DFT results

According to PBE0, a neutral Mo vacancy defect (next to 2 S and 4 Se) in MoSSe (Cm) (supercell of 24 atoms) has a calculated maximum gap around the Fermi energy of 0.875 eV and a calculated E_LUMO − E_HOMO of 0.875 eV. In experiments on MoSSe (Janus 1H monolayer, P3m1), the optical gap is 1.75 eV (monolayer, 77 K, photoluminescence). According to DFT (PBE), ScGa₃O₆ (R3) has a ΔH_mix relative to Sc₂O₃ (R-3c) and Ga₂O₃ (R-3c) of 21.80 meV per atom. At the DFT (PBEsol) level, Li₉Bi₂Sb(0 0 1) surface (Immm) (7.0 Å thick film) shows an E_vac − E_VBM of 4.11 eV. According to WC, cubic ZrC(0 0 1) surface (7.1 Å thick film) (remark: doubtful: it includes the strain energy of another functional's geometry) has a surface energy γ of 1.86 J/m2. Measurements on ZrC (Fm-3m) find a mean surface energy of 0.9 J/m². At the DFT (PBE) level, B substituting for C (site 1 of 3) in Si2CGe (Cm) (16.7% B) shows a DOS within ~0.4 eV of E_F of 0.119 states/eV per atom. According to DFT (PBEsol), ZrNiSi₂ (Pmn2₁) has a volume of 14.0 A^3/atom. According to PET-OMat-S (machine-learned potential), Cd substituting for Bi in BiVS4 (P-6m2) (1 in 4) (remark: doubtful: it includes the strain energy of another functional's geometry) has an energy of substitution of 0.39 eV. At the r2SCAN meta-GGA level, La₅Sb₃ (P6₃/mcm) shows a unit-cell parameter a of 9.581 Å and a lattice constant c of 6.685 Å. Experiment gives it a = 9.42, c = 6.62 Å (D8_8). According to DFT (PBE), Mo(1 1 0) surface (Im-3m) (8.9 Å thick film) has a DOS within ~0.2 eV of E_F of 0.976 states/eV per atom. At the PBE+D3(BJ) level, a two-dimensional structure of Sb₂S₃ (C2/m) (N = 3 layers) shows a cleavage energy E_cl of 0.30 J/m2. According to DFT (PBEsol), monoclinic Cu₂SnS₃(0 1 0) surface (11.4 Å thick film) has an E_vac − E_VBM of 4.95 eV. Experiment gives Cu2SnS3 (Cc) an ionisation energy of 5.18 eV (powder, photoemission yield spectroscopy). According to DFT-LDA, α-quartz GeO₂(0001) surface (5.6 Å thick film) has an E_vac − E_VBM of 8.26 eV. At the r²SCAN+rVV10 level, CoAuSi₂ (Pmn2₁) shows a volume of 13.9 A^3/atom. According to TPSS, a neutral Mo-on-W antisite (site 1 of 2) in NbW2MoS8 (P3m1) (36-atom cell, from the pure elements) (remark: doubtful: it includes the strain energy of another functional's geometry) has a formation energy of -0.25 eV. According to SevenNet-0 (machine-learned potential), substitutional Cl on the O site (next to 1 Nb and 2 Ta) in TaNbO₅ (Pmc2₁) (on 1 of 20 sublattice sites) has an energy of substitution of 2.32 eV. At the DFT (PBE) level, substitutional In on the Si site (site 1 of 5) in Co₂Ni₂Si₇Ge (Fmm2) (on 1 of 14 sublattice sites) shows an energy of substitution of 1.57 eV. According to RPBE, Zn₂SSe(11-20) surface (R3m) (5.8 Å thick film) has an E_vac − E_VBM of 5.69 eV. According to optB86b-vdW, neutral Ti on the Cu site in TiNiCu (I4mm) (supercell of 27 atoms) has a DOS within ~0.4 eV of E_F of 0.775 states/eV per atom. At the HSE06+D3(BJ) level, InGa5As2P4 (P1) shows a calculated E_gap of 1.82 eV. According to DFT (PBEsol), Ag₃In₂BiO₆(0 1 0) surface (C2/m) (15.3 Å thick film) has a surface energy γ of 0.83 J/m2. According to r2SCAN meta-GGA, Ga substituting for C in Ge5C (I-4m2) (1 in 5) has a DOS within ~0.4 eV of E_F of 0.133 states/eV per atom. According to DFT (PBEsol), a neutral Al vacancy defect (next to 8 Al, 2 Nb and 2 Ta) in TaNbAl₆ (C2/m) (supercell of 24 atoms) has an average outward displacement of the defect's nearest neighbors of -0.027 Å and a maximum change in position of a host atom of 0.068 Å. According to DFT-LDA, a neutral N interstitial in Hf3Zr3C2N2 (P1) (30-atom cell) has a maximum change in position of a host atom of 0.099 Å. At the DFT (PBEsol) level, ThBi2 (P4/nmm) shows a volume of 31.0 A^3/atom. Experiment gives it a volume of 31.27 Å³/atom (diffraction). At the PET-MAD-S 1.6 (machine-learned potential) level, Ta₂Nb₂As₃P (P1) shows a formation energy of -0.79 eV/atom. According to DFT (PBE), In2PSb (R3m) has a DOS within ~0.4 eV of E_F of 0.080 states/eV per atom, an isotropic shear modulus μ (Hill approximation) of 22.51 GPa, an isotropic Young's modulus in the Voigt–Reuss–Hill (VRH) scheme of 57.84 GPa, an elastic modulus C11 of 77.37 GPa, an elastic modulus C12 of 29.94 GPa and an elastic modulus C13 of 25.07 GPa. According to r2SCAN meta-GGA, rocksalt MgO(1 1 0) surface (8.9 Å thick film) (remark: doubtful: it includes the strain energy of another functional's geometry) has a surface energy γ of 2.50 J/m2. Experimentally, MgO (Fm-3m) has a surface energy of 1.2 J/m² (single crystal, solid-vapour). According to DFT-LDA, W₂Mo₅(1 0 0) surface (C2/m) (4.7 Å thick film) has a work function Φ of 3.91 eV. According to DFT (PBEsol), CSi₃(11-20) surface (P3m1) (8.4 Å thick film) has an E_vac − E_VBM of 4.65 eV. According to PW91, substitutional Al on the Si site (site 1 of 4) in TiTaSi₄ (C2) (on 1 of 20 sublattice sites) has a DOS within ~0.4 eV of E_F of 0.365 states/eV per atom. According to DFT (PBE), GeSiO₄(0 1 0) surface (P2₁/c) (4.4 Å thick film) has a calculated smallest direct gap of 3.101 eV. According to DFT (PBEsol), CaF₂ (Pmc2₁) has a formation energy of -3.88 eV/atom. As measured, CaF2 (Fm-3m) has a formation enthalpy of -1228 kJ/mol (298 K).